Task: estimate the DFT-PBEsol result for Sr2TiSnO6 [I4/m].
Answer: formation energy -2.78 eV per atom

Task: estimate the DFT-PBEsol result for hexagonal RbPb2AsBr2 [P-6m2, No. 187].
Answer: shear modulus (Hill average) 13.40 GPa, Young's modulus (Hill average) 35.03 GPa, elastic constant C11 40.93 GPa, elastic constant C12 23.31 GPa, elastic constant C13 22.10 GPa and elastic constant C33 57.99 GPa

Task: estimate the DFT (LDA) result for the (001) surface of Co2NiCu2 [Immm] (6.2 Å film) (remark: doubtful: it includes the strain energy of another functional's geometry).
Answer: surface energy 3.84 J/m²

Q: What does DFT-r2SCAN give for the (0001) trigonal Te surface (7.9 Å film)?
A: The work function is 4.72 eV.
When Te (P3121) is measured, the work function is 4.7 eV (contact potential).

Task: estimate the DFT (LDA) result for the (100) surface of Co2Sb [P4/nmm] (3.7 Å film).
Answer: density of states within about 0.2 eV of the Fermi level 1.254 states/eV per atom, spin polarisation near the Fermi level -65.47 % and largest spin moment on one atom 1.597 μB

Q: What does optB86b-vdW give for Ta substituting for Zr (site 2 of 2) in HfZr3O8 [Pmm2] (1 in 6) (remark: doubtful: the moment doesn't fit the electron count, so bands are partly filled on this k-mesh)?
A: The net spin moment of the cell is 0.895 μB and the largest spin moment on one atom is 0.579 μB.

Task: estimate the PET-OMat-S (machine-learned potential) result for the (010) orthorhombic ordered W0.5Mo0.5GeSi surface [Amm2, No. 38] (7.0 Å film).
Answer: surface energy 1.71 J/m²

Q: What does DFT-PBEsol give for the (110) half-Heusler LiInSn surface (9.4 Å film)?
A: The mean distance to the nearest neighbour is 2.865 Å, the distance between the film's outermost nuclei is 7.670 Å and the shortest distance between two atoms is 2.839 Å.

Q: What does RPBE give for neutral C_Ge (next to 4 Ge) in tetragonal Ge3C [P-4m2, No. 115] (32-atom cell)?
A: The density of states within about 0.4 eV of the Fermi level is 0.124 states/eV per atom.

Task: estimate the DFT-PBE result for orthorhombic platinum gallium antimonide (Pt2GaSb) [Pmn21, No. 31].
Answer: calculated band gap 0.00 eV

Task: estimate the DFT-PBE result for cubic Rb2Se.
Answer: volume 44.6 Å³ per atom
In the lab, it shows a volume of 42.97 Å³/atom (diffraction).

Task: estimate the optB88-vdW result for a sheet of NbSnPtS6 (remark: doubtful).
Answer: work function 5.41 eV

Task: estimate the DFT-PBE result for Zr2As3P [Pm].
Answer: density of states within about 0.4 eV of the Fermi level 0.185 states/eV per atom

Q: What does DFT-PBEsol give for a neutral Au vacancy in AuBeSb [Cmc21] (24-atom cell)?
A: The mean outward shift of the defect site's first shell of neighbours is -0.145 Å and the largest shift of a host atom is 0.386 Å.

Task: estimate the r2SCAN+D3(BJ) result for a two-dimensional (2D) nanosheet of monoclinic indium gallium selenide (In5GaSe6) [Cm, No. 8] (1 layer).
Answer: formation energy -0.60 eV per atom

Q: What does DFT-PBE give for the (11-20) hexagonal ordered W0.25Mo0.75N surface [P-6m2, No. 187] (7.1 Å film)?
A: The work function is 4.31 eV.

Q: What does DFT-r2SCAN give for P_Si in tetragonal Ge2SiC [P-4m2, No. 115] (1 in 8)?
A: The density of states within about 0.4 eV of the Fermi level is 0.124 states/eV per atom.

Task: estimate the DFT (LDA) result for chalcopyrite AgGaS2 [I-42d].
Answer: volume 20.3 Å³ per atom
Experimentally, it has a volume of 21.30 Å³/atom (diffraction).

Task: estimate the DFT-PBEsol result for a neutral Mg-on-Li antisite in LiMgH3 [R3c] (70-atom cell) (remark: doubtful: the moment doesn't fit the electron count, so bands are partly filled on this k-mesh).
Answer: net spin moment of the cell 0.748 μB and largest spin moment on one atom 0.024 μB

Q: What does DFT-PBEsol give for cubic Zr4C3N [Pm-3m, No. 221]?
A: The density of states within about 0.4 eV of the Fermi level is 0.201 states/eV per atom and the energy of mixing from ZrN and ZrC in the Fm-3m structure is -39.86 meV/atom.

Q: What does DFT-PBEsol give for rhombohedral sodium molybdenum oxide (NaMoO3) [R-3c, No. 167]?
A: The lattice constant a is 5.444 Å, the lattice constant c is 13.36 Å, the density is 4.851 g/cm³, the mean distance to the nearest neighbour is 2.058 Å and the mean distance from Na to its 12 nearest neighbours is 2.726 Å.

Task: estimate the AM05 result for the (001) FeSi-type RuSi surface [P213, No. 198] (4.7 Å film).
Answer: work function 4.62 eV

Q: What does DFT-r2SCAN give for trigonal yttrium scandium indium nitride (YScInN3) [P3m1, No. 156]?
A: The calculated widest gap near the Fermi level is 1.326 eV and the calculated gap between filled and empty levels is 1.326 eV.

Q: What does DFT-PBEsol give for neutral v_Se (site 2 of 5) in triclinic TeSe5 [P1, No. 1] (30-atom cell)?
A: The mean outward shift of the defect site's first shell of neighbours is -0.066 Å and the largest shift of a host atom is 0.162 Å.

Task: estimate the DFT-PBE result for a (0001) thin film of gallium oxide (Ga2O3) (about 9 Å thick, with In for the outermost Ga).
Answer: mean distance to the nearest neighbour 1.934 Å, height between the outermost atoms 7.479 Å and distance from a replaced site to the nearest atom of the rest of the film 1.991 Å

Task: estimate the r2SCAN+D3(BJ) result for a two-dimensional (2D) nanosheet of α-PtO2 [P-3m1, No. 164] (2 layers).
Answer: mean distance to the nearest neighbour 2.034 Å, height between the outermost atoms 6.036 Å and mean spacing of the layers 4.151 Å

Task: estimate the DFT-r2SCAN result for a (010) slab of orthorhombic titanium molybdenum nitride (TiMo3N2) [Imm2, No. 44] (8.4 Å film).
Answer: density of states within about 0.2 eV of the Fermi level 0.538 states/eV per atom

Q: What does DFT-r2SCAN give for tetragonal lanthanum copper silicide (LaCu2Si2) [I4/mmm, No. 139]?
A: The lattice constant a is 4.154 Å and the lattice constant c is 9.869 Å.
In the lab, it shows a = 4.152, c = 9.932 Å (ThCr2Si2 type, powder, 300 K, X-ray diffraction).

Task: estimate the DFT-PBE result for trigonal ordered Mg0.5Cd0.25Zn0.25O [P3m1, No. 156].
Answer: lattice constant a 3.362 Å, lattice constant c 10.92 Å, density 4.510 g/cm³, mean distance to the nearest neighbour 2.013 Å and shortest distance between two atoms 1.978 Å

Task: estimate the vdW-DF-cx result for a sheet of HfZrS4 [P2/m] (2 layers).
Answer: hole mass (harmonic mean over directions) 0.250 m_e

Q: What does r2SCAN+D3(BJ) give for monoclinic Li4H3O3Br [P21/m, No. 11]?
A: The electron effective mass is 0.54 electron masses.

Task: estimate the DFT-r2SCAN result for Pd_Ag in B11 ZrAg [P4/nmm, No. 129] (1 in 16).
Answer: lattice constant a 3.477 Å, lattice constant c 6.589 Å, mean distance from the doped site to its 14 nearest neighbours 3.107 Å and change in volume per atom -0.455 %